DFT results

With Boltzmann equation in r2SCAN+U, we obtain for monoclinic Ag3NiCoMnO6 (space group C2, monoclinic) (temperature: 300) (remark: without scattering by spins) an average lattice thermal conductivity at 300 K (r2SCAN+U) of 27.1 W/m·K, a lowest directional κL at 300 K (r2SCAN+U, phonon BTE) of 23.45 W/m·K and a lattice thermal conductivity anisotropy κ_max/κ_min at 300 K (r2SCAN+U, BTE) of 1.39. With Boltzmann equation in r2SCAN+U, we obtain for rhombohedral CrV(BO3)2 (space group R-3, rhombohedral) (temperature: 300) (remark: without scattering by spins) an average lattice thermal conductivity at 300 K (r2SCAN+U) of 39.6 W/m·K, a lowest directional κL at 300 K (r2SCAN+U, phonon BTE) of 35.69 W/m·K and a lattice thermal conductivity anisotropy κ_max/κ_min at 300 K (r2SCAN+U, BTE) of 1.17. Calculations on orthorhombic LiNiCr(PO4)2 (space group Pmma, orthorhombic) (temperature: 300) with Boltzmann equation in r2SCAN+U (remark: without scattering by spins) yield an average lattice thermal conductivity at 300 K (r2SCAN+U) of 5.80 W/m·K, a lowest directional κL at 300 K (r2SCAN+U, phonon BTE) of 5.11 W/m·K and a lattice thermal conductivity anisotropy κ_max/κ_min at 300 K (r2SCAN+U, BTE) of 1.28. Experiment gives CuCrO2 (R-3m) a thermal conductivity of 5.5 W/(m K) (polycrystal, 300 K). Calculations on rhombohedral CuCrO2 (cuprous chromite) (space group R-3m, rhombohedral) (temperature: 300) with Boltzmann equation in r2SCAN+U (remark: without scattering by spins) yield an average lattice thermal conductivity at 300 K (r2SCAN+U) of 66.0 W/m·K, a lowest directional κL at 300 K (r2SCAN+U, phonon BTE) of 62.26 W/m·K and a lattice thermal conductivity anisotropy κ_max/κ_min at 300 K (r2SCAN+U, BTE) of 1.18.